DFT results

Within LAK, NiWO4 (P2/c) (+2% biaxial strain in the (010) plane, other dimensions held) is found to have a maximum local spin moment of 1.710 Bohr magnetons. In experiments on NiWO4 (P2/c), the ordered moment is 2.25 μB (for Ni, by neutron diffraction, on a single crystal).
monoclinic BaVI4 (P2/m, No. 10) was studied in r2SCAN+D3(BJ)+SOC, where its maximum local spin moment equals 2.682 Bohr magnetons and its maximum absolute m_orb over all atomic sites equals 0.016 Bohr magnetons.
Within PBEsol, rhombohedral OsTlBr6 (R-3m, No. 166) (uniaxial [11-20] strain of -1.5%) is found to have a maximum local spin moment of 1.601 Bohr magnetons, a strain energy of 0.065 meV atom⁻¹ and a stress along the uniaxial loading direction (positive for tension) of -0.047 GPa.
Within HISS, trigonal TiMoReS6 (P3m1, No. 156) (at a pressure of 1 GPa) is found to have a maximum local spin moment of 0.632 Bohr magnetons.
Within HSE06, orthorhombic HfTa2VO8 (C222, No. 21) is found to have a maximum local spin moment of 2.571 Bohr magnetons.
Within r2SCAN+rVV10, SrPbLa2CoTe2O12 (R3) is found to have a maximum local spin moment of 2.627 Bohr magnetons.
SrCoGaO6 (P-31c) was studied in PBEsol, where its maximum local spin moment equals 1.344 Bohr magnetons and its configurational energy (P312 ordering taken as zero) equals -0.143 meV atom⁻¹.
Within PBEsol, rhombohedral Ag2Cr3TaS8 (R-3m, No. 166) (120° spin structure) is found to have a maximum local spin moment of 2.679 Bohr magnetons, a total energy with respect to the solution started from parallel spins of 27.18 meV per Cr atom and a D(E) averaged from about 0.4 eV below to about 0.4 eV above EF of 0.219 states/eV per atom.
Within HSE06, CsCrTe2 (R3m) (+0.5% biaxial strain in the (0001) plane) is found to have a maximum local spin moment of 3.366 Bohr magnetons.
Within r2SCAN, a free-standing 2D crystal of plutonium(III) iodide is found to have a maximum local spin moment of 4.942 Bohr magnetons.
Within r2SCAN, rhombohedral Ba2LaRuO6 (R-3, No. 148) (uniaxial [0001] strain of +1%) is found to have a maximum local spin moment of 2.101 Bohr magnetons, a strain energy of 0.446 meV atom⁻¹ and a stress along the uniaxial loading direction (positive for tension) of 1.010 GPa. Experimentally, unstrained Ba2LaRuO6 (P-1) has an ordered moment of 1.96 μB (powder, for Ru, neutron diffraction).
tetragonal VMoF6 (I4/mmm, No. 139) was studied in HSE06 (remark: doubtful), where its maximum local spin moment equals 2.572 Bohr magnetons.
Within HSE06, hexagonal Na6CrS4 (P63mc, No. 186) is found to have a maximum local spin moment of 3.536 Bohr magnetons.
Within SOGGA, trigonal Sr2MnZnO2SeS (P3m1, No. 156) is found to have a maximum local spin moment of 4.250 Bohr magnetons.
Within LDA, tetragonal ZnMnAsO (P4/nmm, No. 129) (90° spin spiral) is found to have a maximum local spin moment of 3.269 Bohr magnetons and a relative total energy (ferromagnetic start = 0) of -2.870 meV per Mn atom.
hexagonal Ce5Zn3 (P63/mcm, No. 193) (constrained to the La5Zn3 lattice) was studied in PBEsol, where its maximum local spin moment equals 0.941 Bohr magnetons.
Sr3MnN3 (P63/m) (+0.5% biaxial strain in the (0001) plane) was studied in HSE06, where its maximum local spin moment equals 1.842 Bohr magnetons.
Within mBEEF, monoclinic MoTlOCl4 (C2, No. 5) is found to have a maximum local spin moment of 0.870 Bohr magnetons.
rhombohedral Y3TiO6 (R3, No. 146) was studied in r2SCAN+D3(BJ)-ATM, where its maximum local spin moment equals 0.723 Bohr magnetons.
SrFe2O6 (P63/mcm) was studied in PBEsol+U (remark: not the ground state), where its maximum local spin moment equals 2.777 Bohr magnetons.
tetragonal Sc2MnCdC (P4/mmm, No. 123) (constrained to the Sc2MnAuC lattice) was studied in PBEsol+SOC, where its maximum local spin moment equals 0.099 Bohr magnetons and its maximum absolute m_orb over all atomic sites equals 0.002 Bohr magnetons.
Within HSE06, orthorhombic Cu2CoGaSe4 (Fmm2, No. 42) (↑↑ spin arrangement) is found to have a maximum local spin moment of 2.354 Bohr magnetons.
Within PBEsol+SOC, Nd3Pt2In3 (P-62m) is found to have a maximum local spin moment of 2.994 Bohr magnetons and a maximum absolute m_orb over all atomic sites of 2.197 Bohr magnetons.
U2N3I3 (Pm) was studied in LDA+U, where its maximum local spin moment equals 0.884 Bohr magnetons.